Simulation summary

Task: estimate the PET-OMat-S+D3(BJ) (machine-learned potential) result for Li₂TeIBr₅ in Cm.
Answer: volume per atom 28.5 Å³ per atom

Task: estimate the DFT-PBEsol result for ScAu₂Ga in Fm3̄m.
Answer: volume per atom 17.3 Å³ per atom

Task: estimate the DFT (r2SCAN) result for Ba2Cu2CoO2Se2 in I4/mmm (remark: doubtful: the run may have ended in a false, metastable or unconverged electronic or spin state).
Answer: volume per atom 18.4 Å³ per atom

Q: What does SCAN+rVV10 give for Ti₆AuAs₂ in P6̄2m?
A: The volume per atom is 16.3 Å³ per atom.

Q: What does SCAN+rVV10 give for In2ZnGeN4 in Pm?
A: The volume per atom is 13.5 Å³ per atom.

Q: What does DFT-PBEsol give for K2NaBr3 in Immm?
A: The volume per atom is 32.1 Å³ per atom.

Experiment gives In2O3 (R-3c) a volume of 12.61 Å³/atom (diffraction).
Task: estimate the DFT-PBEsol result for In₂O₃ in Pbcn.
Answer: volume per atom 12.3 Å³ per atom

Task: estimate the DFT-PBEsol result for Na₄GaI₅ in C2/m.
Answer: volume per atom 33.1 Å³ per atom

In experiments on unstrained C (Fd-3m), the volume is 5.67 Å³/atom (313 K, diffraction).
Task: estimate the PET-OMat-S (machine-learned potential) result for diamond (C) (ε_[111] = +2.4%, uniaxial).
Answer: volume per atom 5.8 Å³ per atom

Q: What does PBE0 give for CaMg₂H₆ in P4/mmm?
A: The volume per atom is 11.8 Å³ per atom.

Task: estimate the r2SCAN+rVV10 result for ZrRu4Al3 in P4/mmm.
Answer: volume per atom 14.2 Å³ per atom

Q: What does PBEsol+D3(BJ) give for Ga2AsP in P-4m2 (2 + 2 superlattice)?
A: The volume per atom is 21.2 Å³ per atom.

Measurements on NbN (Fm-3m) find a volume of 10.57 Å³/atom (diffraction).
Q: What does PET-MAD-S 1.6 (machine-learned potential) give for δ-NbN?
A: The volume per atom is 10.8 Å³ per atom.

Q: What does hybrid DFT (HSE06) give for YZn₃Al₂ in P6/mmm?
A: The volume per atom is 17.9 Å³ per atom.

Q: What does optB86b-vdW give for Nb₂VCN₂ in Amm2?
A: The volume per atom is 10.4 Å³ per atom.

Q: What does DFT (r2SCAN) give for LaY₄Cd in P4/mmm?
A: The volume per atom is 31.8 Å³ per atom.